{"compound": "Pd2GeSi", "space_group": "P21/m", "system": "+0.75% uniaxial strain along [010]", "method": "LAK", "DOS within ~0.2 eV of E_F [states/eV per atom]": 0.255}
{"compound": "ordered Hf0.75Zr0.25O2", "space_group": "Amm2, orthorhombic", "system": "-0.8% (001) biaxial strain", "method": "GGA-PBE", "longest O bond length in the first coordination shell [Å]": 2.071, "(001) out-of-plane strain [%]": 0.351}
{"compound": "Zr2TiSiO8", "space_group": "I-4m2, tetragonal", "method": "r²SCAN", "orientationally averaged effective hole mass (harmonic average) [m₀]": 4.308}
{"compound": "vanadium oxymonochloride", "system": "ultrathin sheet, -1.2% in-plane biaxial strain", "method": "GGA-PBEsol", "E_vac − E_F [eV]": 5.12}
{"compound": "LaIr3", "space_group": "R-3m", "method": "GGA-PBEsol", "V/N [Å³ per atom]": 18.1}
{"compound": "Li6NBr3", "space_group": "Fm-3m, cubic", "system": "under 8 GPa", "method": "GGA-PBEsol", "remark": "without LO-TO splitting", "highest-frequency Γ mode without LO–TO splitting [cm⁻¹]": 787}
{"compound": "LaIn3", "space_group": "Pm-3m, cubic", "method": "PET-OMat-S (machine-learned potential)", "remark": "without LO-TO splitting", "highest-frequency Γ mode without LO–TO splitting [cm⁻¹]": 134}
{"compound": "IrCo3", "space_group": "Pmm2, orthorhombic", "method": "WC", "net magnetization [μ_B/atom]": 1.13}
{"compound": "Cu3Se2", "space_group": "P4mm, tetragonal", "system": "lattice fixed to that of Cu3Te2", "method": "LDA", "theoretical energy gap [eV]": 0.00}
{"compound": "Ag4Bi", "space_group": "Ccce, orthorhombic", "system": "under 1 GPa", "method": "PW91", "V/N [Å³ per atom]": 21.8}
{"compound": "sodium indium double tungstate", "space_group": "P2, monoclinic", "system": "lattice fixed to that of CuInW2O8", "method": "PBE+U", "theoretical energy gap [eV]": 2.85}
{"compound": "CsLuTi2O6", "space_group": "Amm2, orthorhombic", "method": "r²SCAN", "m_e* [m₀]": 1.72}
{"compound": "strontium tin oxide", "space_group": "P4/mbm, tetragonal", "method": "GGA-PBE", "V/N [Å³ per atom]": 14.1, "lab value": "SrSnO3 (Pnma): volume = 13.13 Å³/atom (diffraction)"}
{"compound": "In2Ga2SSe3", "space_group": "P3m1, trigonal", "system": "+2% (0001) biaxial strain", "method": "PET-MAD-S 1.6+D3(BJ) (machine-learned potential)", "strain-induced change in total energy [meV atom⁻¹]": 6.198, "average of the two in-plane principal stresses (tension taken as positive) [GPa]": 1.841}
{"compound": "ZrPtS4", "space_group": "P2/m, monoclinic", "system": "-0.8% (100) biaxial strain", "method": "PBE+D3(BJ)", "longest Zr bond length in the first coordination shell [Å]": 2.549, "(100) out-of-plane strain [%]": 0.652}
{"compound": "KScTi2O6", "space_group": "I-42m, tetragonal", "method": "GGA-PBEsol", "a-axis lattice constant [Å]": 5.282, "cell length c [Å]": 7.787, "mass per unit volume [g/cm3]": 4.216, "nearest-neighbor distance averaged over all atoms [Å]": 2.038}